DFT-HSE06 run on Au2HgSiS2Se2 [C2], on the lattice of Ag2HgSiS2Se2 finished: theoretical minimum vertical band gap = 2.273 eV
DFT-r2SCAN run on Ag1 Al1 S4 Si1 [No. 82] finished: theoretical minimum vertical band gap = 3.540 eV
DFT-r2SCAN run on ceria (CeO2) [No. 225], -1.6% biaxial strain in the (001) plane finished: theoretical minimum vertical band gap = 2.320 eV; vs measured: unstrained CeO2 (cubic fluorite, Fm-3m): smallest direct gap = 3.27 eV (powder, UV-vis absorption)
BLYP run on Cu2 Mg1 Se1 Si1 Te3 [No. 8] finished: theoretical minimum vertical band gap = 0.302 eV
PBEsol+D3 run on AgZn2I5 [P1], at 4.5 GPa finished: theoretical minimum vertical band gap = 2.086 eV
DFT-PBEsol run on CsRbGe2F6 [Pm] finished: theoretical minimum vertical band gap = 3.598 eV
PBEsol+D3(BJ) run on antiperovskite Mg3NSb, at 4 GPa finished: theoretical minimum vertical band gap = 0.898 eV; vs measured: Mg3NSb (Pm-3m): smallest direct gap = 1.3 eV (film, 295 K, optical absorption onset)
DFT-r2SCAN run on Mg1 S3 Se3 Zn5 [No. 156], +2.4% biaxial strain in the (0001) plane, other dimensions held finished: theoretical minimum vertical band gap = 2.094 eV
DFT-r2SCAN run on Ag2 As1 O6 V1 [No. 2] finished: theoretical minimum vertical band gap = 1.732 eV
HSE06+D3(BJ) run on tetradymite-type Sb2SeTe2, +4.5% shear strain between [1-100] and [0001] (remark: doubtful: the gap is so narrow that the bands may be crossed or inverted) finished: theoretical minimum vertical band gap = 0.042 eV; vs measured: unstrained Sb2SeTe2 (R-3m): band gap = 0.34 eV (296 K, optical transmission)
LDA+SOC run on Au1 Cu1 Ga2 S4 [No. 82] finished: theoretical minimum vertical band gap = 0.299 eV
evGW@r²SCAN run on Cd2SSe [P-4m2], +3% biaxial strain in the (110) plane finished: theoretical minimum vertical band gap = 1.663 eV
r²SCAN+rVV10 run on Be3Zn2Se5 [R3m], on the lattice of Be3Zn2S5 finished: theoretical minimum vertical band gap = 3.404 eV
GW (G₀W₀@r²SCAN) run on ordered Zn0.2Cd0.8S0.2Se0.8 [No. 44] finished: theoretical minimum vertical band gap = 1.635 eV
DFT-HSE06 run on Hf1 O2 [No. 60], on the lattice of TiO2 finished: theoretical minimum vertical band gap = 6.504 eV; vs measured: unstrained Hf1 O2 (phase not stated): smallest direct gap = 5.9 eV
DFT-HSE06 run on ordered Mg0.5Cd0.5Se0.5S0.5 [No. 25], -1.5% biaxial strain in the (001) plane finished: theoretical minimum vertical band gap = 1.906 eV, strain energy E_s = 4.132 meV per atom, half-trace of the in-plane stress tensor (compression negative) = -2.198 GPa
HSE12 run on ordered CdS0.25Se0.25Te0.5 [No. 156] finished: theoretical minimum vertical band gap = 1.260 eV, directionally averaged hole effective mass (harmonic mean) = 0.311 m₀
DFT-r2SCAN run on Mg1 O1 [No. 87] finished: theoretical minimum vertical band gap = 3.995 eV; vs measured: Mg1 O1 (Fm-3m): band gap = 7.8 eV (direct)
TASK run on Cs1 H1 Sn1 [No. 40], +2.25% shear strain between [010] and [100] finished: theoretical minimum vertical band gap = 1.509 eV
DFT-r2SCAN run on delafossite CuGaO2 [R-3m] finished: theoretical minimum vertical band gap = 2.193 eV; vs measured: CuGaO2 (Pna21): optical gap = 1.47 eV (at an unstated temperature, by diffuse reflectance, on a powder)
DFT-HSE06 run on F6 Pt1 Tl2 [No. 225] finished: theoretical minimum vertical band gap = 4.327 eV
EV93 run on Cd1 Pb4 S3 Se2 [No. 107], +1.5% biaxial strain in the (110) plane finished: theoretical minimum vertical band gap = 1.140 eV
EV93 run on RbNaTe [P4/nmm] finished: theoretical minimum vertical band gap = 2.636 eV
DFT-r2SCAN run on C1 Si1 [No. 156], -1.5% biaxial strain in the (11-20) plane finished: theoretical minimum vertical band gap = 3.240 eV; vs measured: unstrained C1 Si1 (3C, F-43m): smallest direct gap = 6.0 eV (298 K)